rock-salt SnTe (Fm-3m) was studied in DFT-LDA, where its cell volume per atom equals 30.3 Å³/atom. In experiments on SnTe (Fm-3m), the volume is 31.55 Å³/atom (diffraction).
Within revTPSS, Ta3N5 (Cmcm) is found to have a cell volume per atom of 12.8 Å³/atom. Experimentally, it has a volume of 12.82 Å³/atom (diffraction).
Within r2SCAN meta-GGA, Ba3Sr2Ti5O15 (C2/m) is found to have a cell volume per atom of 12.5 Å³/atom.
Within MS2, wurtzite ZnS (P6$_3$mc) is found to have a cell volume per atom of 19.5 Å³/atom. As measured, it has a volume of 19.81 Å³/atom (diffraction).